Q: What does r2SCAN give for the palladium indium silicide Pd₅InSi (space group P4/mmm)?
A: The bulk modulus is 168 GPa.

Q: What does r2SCAN give for Sc₄C₂As (space group Cmcm)?
A: The volume is 16.1 Å³ per atom.

Task: estimate the HSE06 result for Cu16Cd7GeSi8S32 (space group Cm).
Answer: magnetic moment 0.00 μB per atom

Task: estimate the r2SCAN result for the (100) surface of Ti2VO6 (space group P42/mnm).
Answer: ionization energy 5.84 eV

Q: What does r2SCAN give for ZnAl10O16 (space group R3m)?
A: The bulk modulus is 212 GPa.

Task: estimate the DD-r²SCANH with spin-orbit coupling result for CuC₂H₄SI (space group P-1).
Answer: excess of the least direct gap over the band gap by DD-r2SCANH 0.00 eV

Task: estimate the r2SCAN result for the palladium sulfide Pd₆S (space group P-31c).
Answer: bulk modulus 154 GPa

Task: estimate the HSE06 result for BaSr7Al12O24Se2 (space group R3m).
Answer: calculated band gap 3.99 eV

Task: estimate the HSE06 result for In4GeSe4 (space group Pa-3).
Answer: volume 28.6 Å³ per atom

Q: What does r2SCAN give for LaYS₃ (lanthanum yttrium sulfide) (space group P2₁/m)?
A: The volume is 23.9 Å³ per atom.

Q: What does r2SCAN give for BiNb15N20 (space group Cm)?
A: The magnetic moment is 0.00 μB per atom.

Q: What does r²SCAN+rVV10 give for CsBiGeS₄ (space group P2₁/c)?
A: The bulk modulus is 21 GPa.

Q: What does HSE06 give for SnGe₂O₆ (space group C2/c)?
A: The calculated band gap is 4.29 eV.

Task: estimate the r2SCAN result for the (11-20) surface plane of MgPdCd intermetallic (space group P6₃/mmc).
Answer: surface energy 0.97 J/m²

Task: estimate the r²SCAN+rVV10 result for kesterite-type copper magnesium tin selenide.
Answer: magnetic moment 0.00 μB per atom

Task: estimate the r²SCAN+D4 result for TiS3 (space group P21/m).
Answer: volume 18.7 Å³ per atom
When it is measured, the volume is 18.12 Å³/atom (293 K, diffraction).